DFT results

Calculations on Ca2AlTaO6 (I4/m) (at 8 GPa) with RPBE yield a calculated minimum direct energy gap of 4.308 eV.
With r2SCAN0, we obtain for SbScSe2Te (R3m) a calculated minimum direct energy gap of 1.339 eV.
Calculations on Cs2RbInF6 (Fm-3m) with DFT-PBE yield a calculated minimum direct energy gap of 5.800 eV.
Calculations on Hf2CaBaO6 (I-42m) (at 3 GPa) with r2SCAN+D3(BJ)-ATM yield a calculated minimum direct energy gap of 4.769 eV.
With HSE06@PBE, we obtain for BN (Fm-3m) a calculated minimum direct energy gap of 7.338 eV. Measurements on BN (hexagonal (layered), P63/mmc) find a smallest direct gap of 6.42 eV (film, 300 K, photocurrent excitation spectroscopy).
With GW (G₀W₀@PBE), we obtain for PbTe (Fm-3m) a calculated minimum direct energy gap of 0.912 eV. Experiment gives PbTe (Fm-3m) a smallest direct gap of 0.32 eV (rocksalt, 300 K).
Calculations on příbramite (CuSbSe2) (Pnma) (+1.2% biaxial strain in the (010) plane) with PBE+D3(BJ) yield a calculated minimum direct energy gap of 0.693 eV.
With B3LYP, we obtain for Si a calculated minimum direct energy gap of 3.910 eV. Experimentally, Si (Fd-3m) has a smallest direct gap of 3.38 eV (298 K, approximate, transition at zone centre, electromodulation reflectance).
With DFT-PBEsol, we obtain for ordered AlP0.75Sb0.25 (Amm2) a calculated minimum direct energy gap of 0.443 eV.
With HSE06@PBE, we obtain for CaCd2P2 (P-3m1) (+1.6% uniaxial strain along [11-20]) a calculated minimum direct energy gap of 1.605 eV. In the lab, unstrained CaCd2P2 (P-3m1) shows a band gap of 1.58 eV (powder, photoluminescence).
With GLLB-SC, we obtain for ZrSi2O6 (C2) (-2% uniaxial strain along [100]) a calculated minimum direct energy gap of 9.123 eV.
Calculations on a two-dimensional structure of Ga4Te2SeS (+2% uniaxial strain along a shortest lattice vector) with HSE06@PBE yield a calculated minimum direct energy gap of 2.226 eV.
With HSE06@PBE, we obtain for Li3AsO4 (Pmn2_1) a calculated minimum direct energy gap of 6.286 eV.
Calculations on Al2In3BN6 (P3m1) with DFT-PBE yield a calculated minimum direct energy gap of 0.524 eV.
With PBE0@PBE, we obtain for ordered Ga0.5Al0.5Sb (P3m1) (+1.5% uniaxial strain along [11-20]) a calculated minimum direct energy gap of 1.438 eV.
With PBE0, we obtain for CdSc2Te4 (I-4) a calculated minimum direct energy gap of 3.299 eV.